With PET-OMAD-S (machine-learned potential), we obtain for BaAuSF (space group P4/nmm) a volume per atom of 20.1 Å³ per atom.

When CdO (Fm-3m) at ambient pressure is measured, the volume is 12.94 Å³/atom (diffraction). With r2SCAN, we obtain for CdO (space group Fm-3m) (at 8 GPa) a volume per atom of 12.6 Å³ per atom.

As measured, AlH3 (Pnnm) has a volume of 9.52 Å³/atom (293 K, diffraction). Calculations on AlH3 (space group R-3c) with LDA yield a volume per atom of 7.8 Å³ per atom.

When LiCl (Fm-3m) at ambient pressure is measured, the volume is 17.00 Å³/atom (diffraction). With r2SCAN+D3(BJ), we obtain for rock-salt lithium chloride (space group Fm3̄m) (at 7.5 GPa) a volume per atom of 14.1 Å³ per atom.

Calculations on Pt2Al3 (space group P-3m1) (+3% biaxial strain in the (0001) plane) with PBEsol yield a volume per atom of 16.6 Å³ per atom.

Calculations on Au₂SnIn (space group P3m1) with r2SCAN yield a volume per atom of 23.9 Å³ per atom.

In the lab, SiC (F-43m) shows a volume of 10.35 Å³/atom (diffraction). Calculations on 3C-silicon carbide with RPBE yield a volume per atom of 10.6 Å³ per atom.

In experiments on unstrained Li (Im-3m), the volume is 21.05 Å³/atom (20 K, diffraction). With PBEsol, we obtain for body-centered cubic lithium (-4.5% biaxial strain in the (001) plane) a volume per atom of 20.4 Å³ per atom.

Experiment gives CdS (P63mc) a volume of 25.12 Å³/atom (diffraction). Calculations on greenockite (cadmium sulfide) with SCAN yield a volume per atom of 25.2 Å³ per atom.

In experiments on Re (P63/mmc) at ambient pressure, the volume is 14.71 Å³/atom (diffraction). With PBE, we obtain for hcp rhenium (at 6 GPa) a volume per atom of 14.7 Å³ per atom.

With PBE, we obtain for Be₃HgTe₄ (space group P4̄3m) a volume per atom of 26.0 Å³ per atom.

Calculations on InAl2P2As (space group I-4m2) with PBEsol yield a volume per atom of 22.8 Å³ per atom.

In the lab, ZrTe (P-6m2) shows a volume of 23.68 Å³/atom (diffraction). Calculations on zirconium monotelluride (space group P6̄m2) with r2SCAN+SOC yield a volume per atom of 24.3 Å³ per atom.

Experiment gives Ti (P63/mmc) at ambient pressure a volume of 17.66 Å³/atom (diffraction). With GFN1-xTB (tight binding), we obtain for hcp titanium (at 12 GPa) a volume per atom of 17.0 Å³ per atom.

With PBE, we obtain for rock-salt calcium selenide (space group Fm3̄m) a volume per atom of 26.5 Å³ per atom.

With PET-OMAD-S (machine-learned potential), we obtain for ordered KBr₀.₇₅Cl₀.₂₅ (space group Pm3̄m) a volume per atom of 34.0 Å³ per atom.

With PBEsol, we obtain for NbMoAlC (space group P6̄m2) a volume per atom of 13.7 Å³ per atom.

Calculations on ordered Mg₀.₇₅Zn₀.₂₅O (space group I4/mmm) with PBEsol yield a volume per atom of 9.4 Å³ per atom.

Experimentally, LaH2 (Fm-3m) has a volume of 15.17 Å³/atom (diffraction). With r2SCAN, we obtain for cubic lanthanum dihydride a volume per atom of 15.2 Å³ per atom.

Calculations on PtCu₃ (space group Pm3̄m) (+2.4% uniaxial strain along [001]) with r2SCAN yield a volume per atom of 12.6 Å³ per atom.

In the lab, BAs (F-43m) at ambient pressure shows a volume of 13.63 Å³/atom (diffraction). Calculations on cubic BAs (space group F-43m) (at 6 GPa) with PBE+D3(BJ) yield a volume per atom of 13.0 Å³ per atom.

Measurements on CaF2 (Fm-3m) at ambient pressure find a volume of 13.59 Å³/atom (diffraction). With PET-MAD-S 1.6 (machine-learned potential), we obtain for cubic calcium fluoride (at 10 GPa) a volume per atom of 12.3 Å³ per atom.

Calculations on D022 TiAl3 (space group I4/mmm) (-0.8% uniaxial strain along [001]) with PBEsol yield a volume per atom of 15.5 Å³ per atom.

In the lab, ZnS (F-43m) shows a volume of 19.09 Å³/atom (diffraction). Calculations on sphalerite (zinc sulfide) with PBEsol+D3 yield a volume per atom of 19.1 Å³ per atom.

When ZnSe (F-43m) at ambient pressure is measured, the volume is 22.55 Å³/atom (diffraction). With PBEsol, we obtain for zinc-blende ZnSe (space group F4̄3m) (at 2 GPa) a volume per atom of 21.7 Å³ per atom.

Calculations on KNa2CuO2 (space group I4mm) (at 12 GPa) with r2SCAN yield a volume per atom of 13.6 Å³ per atom.

When SrAgP (P63/mmc) is measured, the volume is 23.09 Å³/atom (diffraction). Calculations on SrAgP (space group P6₃/mmc) with PET-OMAD-S (machine-learned potential) yield a volume per atom of 22.5 Å³ per atom.

Calculations on ZrSiC₂ (space group R3m) (at 20 GPa) with r2SCAN yield a volume per atom of 12.1 Å³ per atom.

Experiment gives YZn (Pm-3m) a volume of 22.56 Å³/atom (diffraction). Calculations on B2 YZn with r2SCAN yield a volume per atom of 22.7 Å³ per atom.

As measured, SrS (Fm-3m) has a volume of 27.14 Å³/atom (diffraction). With PBEsol, we obtain for rock-salt strontium sulfide a volume per atom of 26.7 Å³ per atom.

In experiments on ScN (Fm-3m), the volume is 10.94 Å³/atom (diffraction). With PBEsol, we obtain for cubic scandium nitride a volume per atom of 11.2 Å³ per atom.

Calculations on cesium calcium hydride (space group Pm3̄m) with PBEsol yield a volume per atom of 18.7 Å³ per atom.